crystal, space group, case, method, remark, result, experiment
AgCd2GaSe4, I-42m, "As substituting for Se, 1 in 16", DFT-PBEsol, -, calculated widest gap near the Fermi level 0.224 eV; calculated gap between filled and empty levels 0.000 eV, "undoped AgCd2GaSe4 (Pmn21): band gap = 1.7 eV (293 K, optical absorption edge)"
Al₅Sc₆Zn, "Cmmm, no. 65", "(010) slab, 7.1 Å thick", r2SCAN+D3(BJ), -, density of states within about 0.2 eV of the Fermi level 0.859 states/eV per atom, -
zincblende magnesium selenide, -, -, GW (G₀W₀@r2SCAN), -, calculated widest gap near the Fermi level 4.208 eV; calculated gap between filled and empty levels 4.208 eV, "band gap = 4.05 eV (zinc blende, 300 K)"
cubic yttria, "Ia3̄, no. 206", "Ce_Y (site 1 of 2), 1/16 substitution", MACE-MPA-0 (machine-learned potential), -, substitution energy -0.1 eV, -
CI₆Si₂Y₆, "C2/m, no. 12", -, r2SCAN+D3(BJ), -, mean distance from C to its 6 nearest neighbours 2.626 Å; mean distance from Si to its 6 nearest neighbours 2.852 Å, -
C₆Hf₄NbTi, "P3m1, no. 156", "Zr_Hf (site 1 of 4), 1/16 substitution", DFT-PBEsol, -, substitution energy 0.2 eV, -
ordered W₀.₅Mo₀.₅C, "Imm2, no. 44", "(100) slab, 7.2 Å thick", PET-MAD-S 1.6 (machine-learned potential), -, surface energy 3.7 J/m², -
Al₂NbNiRu₂, "Amm2, no. 38", "(010) slab, 6.3 Å thick", DFT-PBEsol, -, density of states within about 0.2 eV of the Fermi level 0.722 states/eV per atom, -
Hg8Se3STe4, C2, -, Stillinger-Weber (force field), -, volume 30 Å³ per atom, -
As₂BaIrRu, "I4̄m2, no. 119", -, PBEsol+DMFT, -, largest lasting moment of a d shell in the paramagnet 0.044 μB; largest instantaneous moment of a d shell 1.458 μB; mass enhancement of the quasiparticles 1.044, -
Cd₂MgS₂Te, "P3m1, no. 156", "(112̄0) slab, 4.2 Å thick", HISS+SOC, doubtful: it includes the strain energy of another functional's geometry, surface energy 0.3 J/m², -
Sn2GeSi3N8, R3m, "neutral N vacancy (next to 1 Ge and 3 Si), 28-atom cell, from the pure elements", DFT-HSE06, doubtful: it includes the strain energy of another functional's geometry, formation energy 3.5 eV, -
Fe₄WZn, "F4̄3m, no. 216", "neutral V_Zn, cell size N_atoms = 24", AM05, -, density of states within about 0.4 eV of the Fermi level 0.907 states/eV per atom; spin polarisation near the Fermi level -4.16 %; net spin moment of the cell 24.56 μB; largest spin moment on one atom 1.788 μB, -
Ni6InSb, P-6m2, "neutral Ni vacancy (site 2 of 2), 24-atom cell", HSEsol, -, density of states within about 0.4 eV of the Fermi level 0.469 states/eV per atom, -
MnSe₄SiTl₂, "I4̄2m, no. 121", "neutral V_Si, cell size N_atoms = 32", HISS, not the ground state; doubtful, calculated widest gap near the Fermi level 0.266 eV, -
Zr4Nb2C3N3, C2/m, "neutral Nb vacancy, 36-atom cell, from the pure elements", DFT-r2SCAN, -, formation energy 3.8 eV, -
ordered Mg₀.₂Cd₀.₈O, "I4/m, no. 87", "(001) slab, 4.6 Å thick", DFT-HSE06, -, ionization potential 5.5 eV, -
CaGa₆Pd₄, "P6̄m2, no. 187", -, OFR2, -, volume 17 Å³ per atom, -
In₂Te, "C2/m, no. 12", "(110) slab, 12.4 Å thick", DFT-r2SCAN, -, density of states within about 0.2 eV of the Fermi level 0.312 states/eV per atom, -
ordered ScP₀.₅As₀.₅, "R3̄m, no. 166", "Sb_P, 1/13 substitution", optPBE-vdW, -, density of states within about 0.4 eV of the Fermi level 0.155 states/eV per atom, -
Au₅In₃, "Cmcm, no. 63", "Zn_In (7-fold site), 1/12 substitution", DFT-PBEsol, -, density of states within about 0.4 eV of the Fermi level 0.320 states/eV per atom, -
TaMn2Ge, Fm-3m, "(110) surface, 8.3 Å film", DFT-HSE06, -, calculated band gap 0.0 eV, -
GeNi₂Y, "P6₃/mmc, no. 194", "(101̄0) slab, 3.5 Å thick", HSEsol, -, calculated band gap 0.0 eV, -
InPd₂SbZr₂, "I4̄2d, no. 122", -, DFT-r2SCAN, doubtful, mean electron effective mass 0.56 electron masses, -
SnAsTe3, R3m, "sheet, 2 layers", r2SCAN+rVV10+SOC, -, calculated band gap 0.0 eV, -
UCdO4, Cmmm, "(010) surface, 14.1 Å film", HSEsol, -, calculated smallest direct gap 3.839 eV, -
MgZn2Sn5O8, Pmm2, -, DFT (LDA), -, mean electron effective mass 0.62 electron masses, -
Al₄CdP₄Se, "R3m, no. 160", "S_Se, 1/4 substitution", DFT-r2SCAN, -, lattice constant a 3.918 Å; lattice constant c 48.96 Å; mean distance from the doped site to its 4 nearest neighbours 2.484 Å; change in volume per atom -0.632 %, -
Ba₈Pt₅, "Amm2, no. 38", "neutral V_Ba (9-fold site), cell size N_atoms = 26", DFT-r2SCAN, -, density of states within about 0.4 eV of the Fermi level 0.593 states/eV per atom, -
ordered Rb₀.₅Li₀.₅Cl, "Cmcm, no. 63", "neutral V_Rb, cell size N_atoms = 48", DFT-HSE06, doubtful, net spin moment of the cell 1 μB, -
CI₂Y₂, "P3̄m1, no. 164", "freestanding sheet, 3-layer", MS1, -, ionization potential 5.2 eV, -
AgCoCl3, -, "neutral Cl vacancy (site 1 of 3) in a sheet, 20-atom cell", HSEsol, not the ground state; doubtful, ionization potential 7.1 eV, -